First-principles data

CuAsF4 in Cmmm, at 8 GPa | DFT-r2SCAN | calculated VBM–CBM gap 0.00 eV
NbFeSb in F-43m | DFT-PBE | calculated VBM–CBM gap 0.53 eV; vs experimental value: band gap = 0.41 eV (room-temperature FTIR reflectance)
YCoO3 in R-3c | DFT-PBE | calculated VBM–CBM gap 0.44 eV
WMo3Te8 in Pmm2 | PBE0@PBE | calculated VBM–CBM gap 1.79 eV
CdMgGa4O8 in F-43m, -2% biaxial strain in the (001) plane | HSE06@PBE | calculated VBM–CBM gap 3.92 eV
cubic Ag2O in Pn-3m | PW91 | calculated VBM–CBM gap 0.00 eV; vs experimental value: band gap = 1.2 eV
BiAgCl4, two-dimensional (2D) nanosheet | DFT-r2SCAN | calculated VBM–CBM gap 2.04 eV
Nb2YLaO8 in I-4 | AM05 | calculated VBM–CBM gap 3.83 eV
wurtzite GaP in P6_3mc | GW (G0W0@LDA) | calculated VBM–CBM gap 1.97 eV; vs experimental value: GaP (P63mc): band gap = 2.19 eV (nanostructure, film, 10 K, photoluminescence excitation)
Ti2SnSrO6 in P4/mmm | HSE03 | calculated VBM–CBM gap 2.33 eV
LuNi2Si2 in I4/mmm, on the lattice of ScNi2Si2 | DFT-PBEsol | calculated VBM–CBM gap 0.00 eV
GaIn7TeSe7 in P3m1, +1.8% shear strain between [11-20] and [0001] | PBE+D3(BJ) | calculated VBM–CBM gap 0.15 eV